Formula, Symmetry, System, Functional, Remark, Highest zone-center phonon [cm-1], lab value
LiAgB2C2, Imm2, -, PET-OMAD-S (machine-learned potential), without LO-TO splitting, 1071, -
Si2CGe, P3m1, "-3.6% uniaxial strain along [0001], other dimensions held", r²SCAN, without LO-TO splitting, 775, -
GaAlNAs, P3m1, -, MACE-MPA-0 (machine-learned potential), without LO-TO splitting, 475, -
lithium nitrate (LiNO3), R-3c, -, PBEsol, without LO-TO splitting, 1410, "highest zone-centre phonon 1385 cm⁻¹ (single crystal, polarized Raman spectroscopy)"
ordered InP0.75As0.25, Amm2, -, PBEsol, without LO-TO splitting, 316, -
3C-gallium(III) phosphide, -, -, LDA, without LO-TO splitting, 369, "highest zone-centre phonon 366 cm⁻¹ (300 K, infrared reflectivity)"
sudburyite (palladium monoantimonide), -, "(10-10) biaxial strain, ε = +3%", PBE, without LO-TO splitting, 159, -
NiAs-type molybdenum mononitride, P63/mmc, -0.5% [0001] uniaxial strain, MACE-MPA-0 (machine-learned potential), without LO-TO splitting, 375, -